vdW-DF-cx run on GaS (gallium(II) sulfide) (space group R3̄m, #166) finished: formation energy per atom = -0.67 eV per atom; vs experiment: GaS (P63/mmc): formation enthalpy = -210 kJ/mol, or -1.09 eV/atom (298 K, thermochemical tables)
r2SCAN meta-GGA run on Ti4C2H3 (space group P3m1) finished: mean atomic volume = 9.2 Å³/atom
r2SCAN meta-GGA run on TcPt2 (space group I4/mmm) finished: formation energy per atom = -0.20 eV per atom
r2SCAN meta-GGA run on MgHgIn (space group I4mm, #107) finished: mass per unit volume = 8.13 g/cm3, E_compound − E_competing phases = 78 meV/atom, energy of cohesion = 1.60 eV per atom, electronic density of states at the Fermi level N(EF) = 0.40 per eV per atom
PBEsol, harmonic run on MgTiH₄ (space group R3̄m, #166) finished: PBEsol frequency of the lowest zone-center optical mode (imaginary given as negative) = 187 1/cm, PBEsol maximum zone-center phonon frequency without the nonanalytic term = 1490 1/cm, lowest cell-doubling zone-boundary phonon frequency from PBEsol (imaginary frequencies given as negative) = 125 1/cm, largest imaginary phonon frequency from PBEsol (shown as negative, 0 if none) = 0 1/cm, maximum lattice vibrational frequency at the PBEsol level = 1490 1/cm, PBEsol mean phonon frequency ⟨ω⟩ = 831 1/cm
r2SCAN+rVV10 run on W₂CrNiB₃ (space group Cmcm, #63) (remark: the magnetic order is undecided) finished: highest magnetic moment on any atom = 0.51 μ_B, saturation magnetisation μ_0M_s = 0.00 T, magnitude of the spin polarisation of the Fermi-level density of states = 0.0 %, energy advantage of parallel spin alignment over the best alternative arrangement = -2 meV per magnetic atom
r2SCAN+rVV10 run on KAu₂P (space group P4/nmm, #129) finished: mass per unit volume = 7.85 g/cm3, E_compound − E_competing phases = -16 meV/atom, energy of cohesion = 3.43 eV per atom
DFT (PBEsol) run on TiNiP₈ (space group P3̄1c, #163), wavelength: 633, thickness: 10 finished: average 400–700 nm optical absorption per particle volume for a small spherical nanoparticle in water = 11.8 μm² per μm³, average 700–1350 nm optical absorption per particle volume for a small spherical nanoparticle in water = 5.1 μm² per μm³, mean imaginary relative permittivity ε″ due to interband transitions in the 800–2500 nm range = 49.9
PBE0 run on RbKTa2O6 (space group Cm) finished: computed band gap = 4.55 eV
r2SCAN meta-GGA run on PbBrCl (lead chlorobromide) (space group Pmn2₁, #31) finished: formation energy per atom = -1.22 eV per atom
r2SCAN meta-GGA run on ThIrSn (space group P-62m) finished: mass per unit volume = 13.24 g/cm3, E_compound − E_competing phases = -132 meV/atom, energy of cohesion = 6.41 eV per atom, electronic density of states at the Fermi level N(EF) = 0.22 per eV per atom
r2SCAN+rVV10 run on K₂MgSnI₆ (space group R3, #146) finished: total magnetic moment per atom = 0.00 μ_B/atom
r2SCAN meta-GGA run on Ca₅Ge₃ (space group I4/mcm, #140) finished: √⟨v_F²⟩ = 1.89 10⁵ m/s, intermediate-to-minimum plasma frequency ratio = 1.0
r2SCAN meta-GGA run on V₃Fe₃H (space group P4/mmm, #123) finished: highest magnetic moment on any atom = 2.88 μ_B, saturation magnetisation μ_0M_s = 0.87 T, magnitude of the spin polarisation of the Fermi-level density of states = 4 %, energy advantage of parallel spin alignment over the best alternative arrangement = 136 meV per magnetic atom
r2SCAN meta-GGA run on KNaSiF₆ (potassium sodium hexafluorosilicate) (space group R3, #146) finished: formation energy per atom = -3.34 eV per atom
r2SCAN+rVV10 run on RbAl₃Te₅ (space group Cm, #8) finished: mean atomic volume = 35.3 Å³/atom
r2SCAN+rVV10 run on Hg₂SnCl₆ (space group C2/m, #12) finished: computed band gap = 1.98 eV
r2SCAN meta-GGA run on CaThV₂O₈ (space group I4̄m2, #119) finished: total magnetic moment per atom = 0.00 μ_B/atom
phonons at Γ and the response to a field (r2SCAN+rVV10) run on Sr₂ZnN₂ (space group I4/mmm, #139), temperature: 300, bands: hse06, carriers: holes, doping: 19 finished: DC dielectric constant specified in the AMSET settings = 14.9, effective polar phonon energy = 44 meV
r2SCAN meta-GGA run on Ni4Be3 (space group P4/mmm) finished: formation energy per atom = -0.26 eV per atom
r2SCAN meta-GGA run on CaTaO2N (space group Pmc21) (remark: without LO-TO splitting) finished: highest phonon wavenumber at q = 0 (without LO–TO splitting) = 969 1/cm
DFT (PBE) run on AuGeAs (space group P213) finished: total magnetic moment per atom = 0.00 μ_B/atom
r2SCAN meta-GGA run on defect chalcopyrite mercury gallium selenide finished: electronic contribution to the dielectric constant = 7.62
r2SCAN meta-GGA run on AgHg₂AsCl₂ (space group I4̄2d, #122) finished: mean atomic volume = 29.2 Å³/atom
r2SCAN meta-GGA run on beta-trilithium phosphate (space group Pmn2₁, #31) finished: formation energy per atom = -2.59 eV per atom; vs experiment: formation enthalpy = -2096 kJ/mol (powder, 298.15 K, evaluated thermochemical data)
DFT (PBEsol) run on tetragonal germanium phosphide (space group I4mm, #107) finished: total magnetic moment per atom = 0.00 μ_B/atom
r2SCAN meta-GGA run on LaAlSi₂ (space group P3̄m1, #164) finished: phonon-limited resistivity along the most conductive direction at 300 K = 20.09 micro-ohm cm, ratio of the largest to the smallest principal resistivity = 9.17, electrical resistivity due to phonon scattering at 77 K, calculated with Ziman's formula and the r2SCAN functional = 3.38 micro-ohm cm, phonon-limited (1/ρ)(dρ/dT) at T = 300 K from r2SCAN = 0.39 % per K, Drude relaxation time at 300 K (r2SCAN) = 12.0 fs, intraband plasma energy at the r2SCAN level = 3.78 eV
the Bethe-Salpeter equation (on r2SCAN's bands) run on K₃Nb₃O₆(BO₃)₂ (space group P6̄2m, #189) finished: Eb^BSE (lowest singlet exciton) = 0.347 eV, energy spacing from the lowest singlet exciton (S1) to the first nondark one = 0.000 meV, ΔEST = 4.9 meV
r2SCAN meta-GGA run on NaLiI2 (space group Pmn21) finished: total magnetic moment per atom = 0.00 μ_B/atom
r2SCAN+rVV10 run on Rb₃SeS₂ (space group P6̄2m, #189) finished: computed Kane energy at the minimum direct band gap = 0.00 eV
r2SCAN+rVV10 run on rhombohedral strontium uranate finished: mean atomic volume = 13.6 Å³/atom
r2SCAN+rVV10 run on Na₄Ti₂Se₃S₃ (space group P1, #1) finished: mean atomic volume = 21.7 Å³/atom